DFT results

With DFT (r2SCAN), we obtain for BaSnZnSb2 (Cmc21) (at 2 GPa) a unit-cell parameter a of 4.724 Å, a lattice parameter b of 17.53 Å, a length of lattice vector c of 7.287 Å, a mass density of 6.219 g/cc, a mean NN distance of 2.933 Å and a minimum first-shell coordination distance d_min of Sn of 2.950 Å.
With DFT (PBEsol), we obtain for the barium titanium sulfide Ba3Ti2S7 (I4/mmm, no. 139) (under 1 GPa) a unit-cell parameter a of 4.709 Å, a length of lattice vector c of 24.84 Å, a mass density of 4.413 g/cc, a mean NN distance of 2.571 Å, a minimum first-shell coordination distance d_min of Ba of 3.067 Å and a first-shell Ba bond distance (max.) of 3.349 Å.
In experiments on HfO2 (P21/c), a = 5.116, b = 5.172, c = 5.295 Å (on the paper's own axes). In experiments on unstrained HfO2 (monoclinic, baddeleyite type, P21/c), the density is 10.108 g/cm³ (298 K, X-ray density). Calculations on m-HfO2 (uniaxial [001] strain of +2%) with DFT (r2SCAN) yield a unit-cell parameter a of 5.090 Å, a lattice parameter b of 5.117 Å, a length of lattice vector c of 5.375 Å, a mass density of 10.13 g/cc, a mean NN distance of 2.061 Å and a minimum first-shell coordination distance d_min of O of 2.027 Å.
As measured, SiS2 (Ibam) has a density of 2020 kg/m³, or 2.02 g/cm³ (298 K). With HSE06+D3, we obtain for HP1-SiS2 (P2_1/c, no. 14) a unit-cell parameter a of 6.383 Å, a lattice parameter b of 7.893 Å, a length of lattice vector c of 5.856 Å, a mass density of 2.137 g/cc, a mean NN distance of 2.123 Å and a lattice parameter β (conventional cell) of 103.8 °.
Experimentally, BaBiO3 (C2/m) has a = 6.182, b = 6.136, c = 8.663 Å (monoclinic distorted perovskite, ceramic, 300 K, X-ray powder diffraction, on the paper's own axes). Experimentally, BaBiO3 (orthorhombic) has a density of 7.88 g/cm³. With DFT (r2SCAN), we obtain for monoclinic BaBiO3 (C2/m, no. 12) a unit-cell parameter a of 10.64 Å, a lattice parameter b of 6.150 Å, a length of lattice vector c of 6.207 Å, a mass density of 7.903 g/cc, a mean NN distance of 2.258 Å and a lattice parameter β (conventional cell) of 125.3 °.
Calculations on the gallium aluminum arsenide GaAl2As3 (Imm2, no. 44) with DFT (r2SCAN) yield a unit-cell parameter a of 4.014 Å, a lattice parameter b of 12.04 Å, a length of lattice vector c of 5.671 Å, a mass density of 4.223 g/cc, a mean NN distance of 2.456 Å and a minimum first-shell coordination distance d_min of Al of 2.455 Å.
Calculations on TiTa2W3 (Amm2) with DFT (r2SCAN) yield a unit-cell parameter a of 3.196 Å, a lattice parameter b of 4.567 Å, a length of lattice vector c of 13.63 Å, a mass density of 16.05 g/cc and a mean NN distance of 2.749 Å.
Calculations on Hf2ZrSe4Te2 (P3m1) (at 1 GPa) with r2SCAN+rVV10 yield a unit-cell parameter a of 3.802 Å, a length of lattice vector c of 18.92 Å, a mass density of 7.146 g/cc, a mean NN distance of 2.715 Å, a minimum first-shell coordination distance d_min of Te of 2.871 Å and a first-shell Te bond distance (max.) of 2.895 Å.
Calculations on the vanadium iron fluoride VFeF6 (R-3, no. 148) with DFT (PBEsol) yield a unit-cell parameter a of 5.346 Å, a length of lattice vector c of 13.30 Å, a mass density of 3.342 g/cc, a mean NN distance of 1.883 Å, a minimum first-shell coordination distance d_min of F of 1.870 Å and a first-shell F bond distance (max.) of 1.970 Å.
As measured, In (distorted ccp, I4/mmm) has a density of 7.31 g/cm³. Calculations on In (Pm-3n, no. 223) with DFT (r2SCAN) yield a unit-cell parameter a of 6.003 Å, a mass density of 7.049 g/cc and a mean NN distance of 3.090 Å.
In the lab, unstrained ScCuO2 (P63/mmc) shows a = 3.216, c = 11.407 Å (100 K, diffraction). Calculations on 2H-ScCuO2 (P6_3/mmc, no. 194) (uniaxial [0001] strain of -2%) with DFT (r2SCAN) yield a unit-cell parameter a of 3.240 Å, a length of lattice vector c of 11.12 Å, a mass density of 4.613 g/cc, a mean NN distance of 1.878 Å, a minimum first-shell coordination distance d_min of O of 1.799 Å and a first-shell O bond distance (max.) of 1.799 Å.
With DFT (r2SCAN), we obtain for Ga3AlP2Sb2 (R3m, no. 160) (uniaxial [11-20] strain of +1.2%) a unit-cell parameter a of 4.109 Å, a length of lattice vector c of 40.23 Å, a mass density of 4.550 g/cc, a mean NN distance of 2.460 Å, a minimum first-shell coordination distance d_min of Ga of 2.368 Å and a first-shell Ga bond distance (max.) of 2.655 Å.
With r2SCAN+rVV10, we obtain for SnMoS2Se2 (P-6m2, no. 187) a unit-cell parameter a of 3.448 Å, a length of lattice vector c of 12.55 Å, a mass density of 5.614 g/cc and a mean NN distance of 2.564 Å.
Calculations on NaBO2 (Cc) with DFT (r2SCAN) (remark: doubtful: two programs disagree under PBEsol) yield a unit-cell parameter a of 3.964 Å.
With hybrid DFT (HSE06), we obtain for Ba3Zr2PbO9 (P-3m1) a unit-cell parameter a of 5.959 Å, a length of lattice vector c of 7.300 Å, a mass density of 6.996 g/cc, a mean NN distance of 2.267 Å and a mean Zr–neighbor distance (6 nearest neighbors) of 2.088 Å.
Calculations on the potassium lead antimonide K2PbSb2 (Ibam, no. 72) with DFT (r2SCAN) yield a unit-cell parameter a of 7.575 Å, a lattice parameter b of 14.48 Å, a length of lattice vector c of 7.649 Å, a mass density of 4.186 g/cc, a mean NN distance of 3.194 Å and a mean Sb–neighbor distance (2 nearest neighbors) of 2.931 Å.
Experimentally, Ti3Cu4 (I4/mmm) has a = 3.13, c = 19.94 Å (tetragonal). With DFT (r2SCAN), we obtain for Ti3Cu4 (I4/mmm) a unit-cell parameter a of 3.114 Å, a length of lattice vector c of 19.78 Å, a mass density of 6.887 g/cc, a mean NN distance of 2.574 Å, a minimum first-shell coordination distance d_min of Ti of 2.607 Å and a first-shell Ti bond distance (max.) of 3.140 Å.
In experiments on Mg3BN3 (tetragonal, high-pressure phase), the density is 2.8 g/cm³ (calculated from lattice parameters). With DFT (r2SCAN), we obtain for Mg3BN3 (P4/mmm, no. 123) a unit-cell parameter a of 3.077 Å, a length of lattice vector c of 7.846 Å, a mass density of 2.810 g/cc, a mean NN distance of 1.749 Å, a minimum first-shell coordination distance d_min of N of 1.340 Å and a first-shell N bond distance (max.) of 2.176 Å.
With DFT (r2SCAN), we obtain for Mg2Ir3Zn3 (Amm2) a unit-cell parameter a of 2.866 Å, a lattice parameter b of 11.84 Å, a length of lattice vector c of 7.007 Å, a mass density of 11.47 g/cc and a mean NN distance of 2.606 Å.
With r2SCAN+D3(BJ), we obtain for Al4TeSeS2 (R3m) (at 1 GPa) a unit-cell parameter a of 3.718 Å, a length of lattice vector c of 48.05 Å, a mass density of 3.278 g/cc, a mean NN distance of 2.425 Å, a minimum first-shell coordination distance d_min of Se of 2.432 Å and a first-shell Se bond distance (max.) of 2.432 Å.
With DFT (r2SCAN), we obtain for InAl2P3 (P3m1) (-0.5% biaxial strain in the (0001) plane) a unit-cell parameter a of 3.947 Å, a length of lattice vector c of 9.767 Å, a mass density of 3.297 g/cc, a mean NN distance of 2.388 Å, a minimum first-shell coordination distance d_min of Al of 2.350 Å and a first-shell Al bond distance (max.) of 2.400 Å.
Calculations on the tin silicide SnSi3 (P-4m2, no. 115) with DFT (r2SCAN) yield a unit-cell parameter a of 4.033 Å, a length of lattice vector c of 5.751 Å, a mass density of 3.603 g/cc, a mean NN distance of 2.438 Å, a minimum first-shell coordination distance d_min of Sn of 2.562 Å and a first-shell Sn bond distance (max.) of 2.562 Å.
Calculations on cubic Sr2Si (Fm-3m, no. 225) with DFT (r2SCAN) yield a unit-cell parameter a of 7.631 Å, a mass density of 3.040 g/cc and a mean NN distance of 3.304 Å.
Calculations on intermetallic Zr2CoNi (P2_1/m, no. 11) with DFT (r2SCAN) yield a unit-cell parameter a of 5.226 Å, a lattice parameter b of 4.034 Å, a length of lattice vector c of 6.488 Å, a mass density of 7.665 g/cc, a mean NN distance of 2.626 Å and a lattice parameter β (conventional cell) of 108.1 °.
With DFT (r2SCAN), we obtain for intermetallic VNi5 (C2/m, no. 12) (uniaxial [001] strain of +1.5%) a unit-cell parameter a of 7.908 Å, a lattice parameter b of 3.419 Å, a length of lattice vector c of 5.052 Å, a mass density of 8.866 g/cc, a mean NN distance of 2.444 Å and a minimum first-shell coordination distance d_min of Ni of 2.443 Å.
With DFT (r2SCAN), we obtain for CdZnS2 (Pmn21) a unit-cell parameter a of 3.954 Å, a lattice parameter b of 8.013 Å, a length of lattice vector c of 5.621 Å, a mass density of 4.510 g/cc and a mean NN distance of 2.382 Å.
As measured, AlP (zincblende, F-43m) at ambient pressure has a density of 2.42 g/cm³ (298 K). With DFT (r2SCAN), we obtain for wurtzite AlP (under 1.5 GPa) a unit-cell parameter a of 3.841 Å, a length of lattice vector c of 6.313 Å, a mass density of 2.386 g/cc, a mean NN distance of 2.355 Å, a minimum first-shell coordination distance d_min of P of 2.355 Å and a first-shell P bond distance (max.) of 2.364 Å.
Calculations on In5As2Sb3 (R3m, no. 160) (+1.5% (11-20) biaxial strain) with DFT (r2SCAN) yield a unit-cell parameter a of 4.554 Å, a length of lattice vector c of 56.07 Å, a mass density of 5.457 g/cc, a mean NN distance of 2.747 Å, a minimum first-shell coordination distance d_min of In of 2.668 Å and a first-shell In bond distance (max.) of 2.873 Å.
Calculations on Zr3MnO (Pm-3m) with DFT (r2SCAN) yield a unit-cell parameter a of 4.449 Å, a mass density of 6.500 g/cc and a mean NN distance of 2.409 Å.
Calculations on AlB3P2As2 (P3m1, no. 156) (+1% (0001) biaxial strain) with DFT (r2SCAN) yield a unit-cell parameter a of 3.439 Å, a length of lattice vector c of 11.63 Å, a mass density of 3.779 g/cc, a mean NN distance of 2.065 Å, a minimum first-shell coordination distance d_min of B of 1.983 Å and a first-shell B bond distance (max.) of 2.109 Å.
With r2SCAN+D3(BJ), we obtain for the cadmium gallium tin oxide CdGa2SnO6 (P-3m1, no. 164) a unit-cell parameter a of 3.208 Å, a mass density of 6.431 g/cc and a mean NN distance of 1.949 Å.
With DFT (r2SCAN), we obtain for the indium gallium aluminum phosphide InGaAl2P4 (Amm2, no. 38) a unit-cell parameter a of 3.941 Å, a lattice parameter b of 7.896 Å, a length of lattice vector c of 11.13 Å, a mass density of 3.475 g/cc and a mean NN distance of 2.384 Å.